First-principles data

Nb2O5 (Pmmn), (010) surface plane, 12.9 Å film; HSE06@PBE; VBM depth below vacuum: 6.96 eV; vs observed: Nb2O5 (phase not stated): ionisation energy = 7.79 eV
Mg2PCl (P-6m2), (11-20) surface plane, 13.4 Å film; DFT-r2SCAN; VBM depth below vacuum: 5.08 eV
CsCl-type RbI, (110) surface plane, 9.2 Å film; DFT-HSE06; VBM depth below vacuum: 5.58 eV; vs observed: RbI (Fm-3m): ionisation energy = 7.3 eV (photoemission threshold)
InGaP2 (Pmn21), (100) surface plane, 4.0 Å film; PBE+D3(BJ); VBM depth below vacuum: 5.51 eV
GaAlPSb (R3m), (11-20) surface plane, 4.2 Å film; DFT-PBE; VBM depth below vacuum: 5.39 eV
corundum-type In2O3 (R-3c), (0001) surface, 7.4 Å film; RPBE; VBM depth below vacuum: 6.55 eV; vs observed: In2O3 (Ia-3): ionisation energy = 8.15 eV
InAlS3 (R3c), (11-20) surface, 9.5 Å film; DFT (LDA); VBM depth below vacuum: 6.22 eV
SnSe, thin (001)-oriented layer, about 12 Å thick, with S for the outermost Se; PBE0@PBE; VBM depth below vacuum: 4.92 eV
B3 AlAs, (110) surface plane, 12.2 Å film; vdW-DF-C09; VBM depth below vacuum: 5.29 eV; vs observed: AlAs (F-43m): ionisation energy = 6 eV
HfZrO4 (P21), (001) surface, 15.7 Å film; DFT-PBE; VBM depth below vacuum: 3.80 eV
monoclinic Cu2SnS3, (010) surface plane, 5.7 Å film; DFT-PBE; VBM depth below vacuum: 4.96 eV; vs observed: Cu2SnS3 (Cc): ionisation energy = 5.18 eV (powder, photoemission yield spectroscopy)
In2NAs (P3m1), (11-20) surface plane, 5.9 Å film; DFT-PBE; VBM depth below vacuum: 4.95 eV
In3NPAs (P3m1), (11-20) surface, 6.0 Å film; DFT-PBEsol; VBM depth below vacuum: 4.95 eV
antifluorite K2PtCl6, (111) surface plane, 17.3 Å film; DFT (LDA); VBM depth below vacuum: 6.57 eV
SrTaNO2 (Pmc21), (010) surface, 23.0 Å film; DFT-PBE; VBM depth below vacuum: 5.58 eV
Bi2Sb2Se5S, 2D sheet; DFT (LDA); VBM depth below vacuum: 5.89 eV
CdHgS2 (P3m1), (11-20) surface plane, 8.3 Å film; r²SCAN+rVV10; VBM depth below vacuum: 6.15 eV
In2Ga2Se3S, 2D sheet; DFT-PBEsol (remark: doubtful); VBM depth below vacuum: 5.97 eV
ZrGeO4, thin (001)-oriented layer, about 10 Å thick, with S for the outermost O; DFT-r2SCAN; VBM depth below vacuum: 6.28 eV
Pb3Sn2SSe4 (R3m), (11-20) surface, 8.5 Å film; DFT-PBEsol; VBM depth below vacuum: 4.49 eV
ZnCd3Se4 (I-42m), sheet, 2 layers; DFT (LDA); VBM depth below vacuum: 5.96 eV
rock-salt CaSe (Fm-3m), (110) surface, 8.3 Å film; DFT (LDA); VBM depth below vacuum: 4.53 eV
Sb4AsTe4Br (Cm), sheet, 1 layer; DFT-HSE06 (remark: doubtful); VBM depth below vacuum: 5.58 eV
rutile TiO2 (P42/mnm), (001) surface, 7.4 Å film; DFT-PBE; VBM depth below vacuum: 5.66 eV; vs observed: ionisation energy = 7.36 eV (single crystal, (001) face, photoelectron spectroscopy)